First-principles data

Q: What does SG4 give for 4H-Ge in P63/mmc (-1.6% uniaxial strain along [11-20]) (remark: without LO-TO splitting)?
A: The highest optical phonon frequency at Γ is 290 cm⁻¹.
As measured, unstrained Ge (Fd-3m) has a highest zone-centre phonon of 301 cm⁻¹ (Raman spectroscopy).

Q: What does vdW-DF3-opt2 give for AlGa3Se4F4 in P3m1?
A: The cell volume per atom is 21.5 Å³ per atom.

Q: What does hybrid DFT (HSE06) give for Y2IrSi in Amm2 (-1% uniaxial strain along [001])?
A: The lowest zone-center optical phonon frequency (negative if imaginary) is 87.70 cm⁻¹.

Task: estimate the DFT-PBEsol result for ScAl5N6 in P3m1 (-1.5% (0001) biaxial strain).
Answer: calculated minimum direct band gap 2.933 eV